Nb2TiSb (space group Ama2); mBEEF (remark: doubtful: it includes the strain energy of another functional's geometry); E_f -0.4 eV/atom
Al3Pt (space group Cmcm); TPSS; density of states within about 0.2 eV of the Fermi energy 0.269 states/eV per atom
AlGa4Sb2As3 (space group R3m); DFT-PBEsol; second-order elastic constant C44 31.53 GPa; ν (Hill average) 0.259; HV (empirical estimate) 5.198 GPa; speed of sound (longitudinal, polycrystalline) 4.547 km s⁻¹; polycrystalline transverse sound velocity 2.594 km s⁻¹; θD from the mean sound velocity 293.0 K
InBi2SbSe6 (space group Pm); DFT-PBEsol; atomic volume 28 Å³ per atom
Al3Ag (space group P21/m); r²SCAN+SOC; atomic volume 16 Å³ per atom
GaTi2 (space group P-62m); DFT (r2SCAN); E_f -0.3 eV/atom; vs observed: GaTi2 (P63/mmc): formation enthalpy -117 kJ/mol (give or take 0.015, by high-temperature direct synthesis calorimetry)
AuMg2N (space group R3m); PET-MAD-S 1.6 (machine-learned potential) (remark: without LO-TO splitting); top zone-centre optical mode 515 cm-1
CoPtO2 (space group R-3m), under biaxial strain of +3% in the (10-10) plane, other dimensions fixed; DFT-PBEsol; lowest Γ-point phonon frequency excluding acoustic modes (imaginary reported as negative) 153.1 cm-1
Ag4NaBr5 (space group I4/mmm), fixed NaAg4Cl5 cell; DFT (r2SCAN); mean nearest-neighbour distance 2.771 angstrom; mean bond length between the Br site and its 6 nearest neighbours 2.778 angstrom
CaSrSSe (space group R3m); revM11; computed band gap 8.0 eV
Cu2TaTi (space group Pmmm); PET-OMAD-S (machine-learned potential); bulk modulus B0 149 GPa
WB2 (space group Pmmn); DFT-PBEsol; atomic volume 9 Å³ per atom; vs observed: WB2 (P6/mmm): volume 8.03 Å³/atom (diffraction)
CaSr2BaO4 (space group Cmmm), (001)-plane biaxial strain: -2.4%; rigid-ion Morse (force field); E_strain 9.261 meV per atom; average in-plane stress (tensile positive) -3.776 GPa
Pb4S2SeTe (space group I-4m2); DFT (LDA); atomic volume 27 Å³ per atom
Mg2Be2SeTe3 (space group P-4m2); DFT (r2SCAN); lowest Γ-point phonon frequency excluding acoustic modes (imaginary reported as negative) 40.57 cm-1
Al2Ti3Zr3Si (space group P-62m); hybrid DFT (HSE06); computed band gap 0.0 eV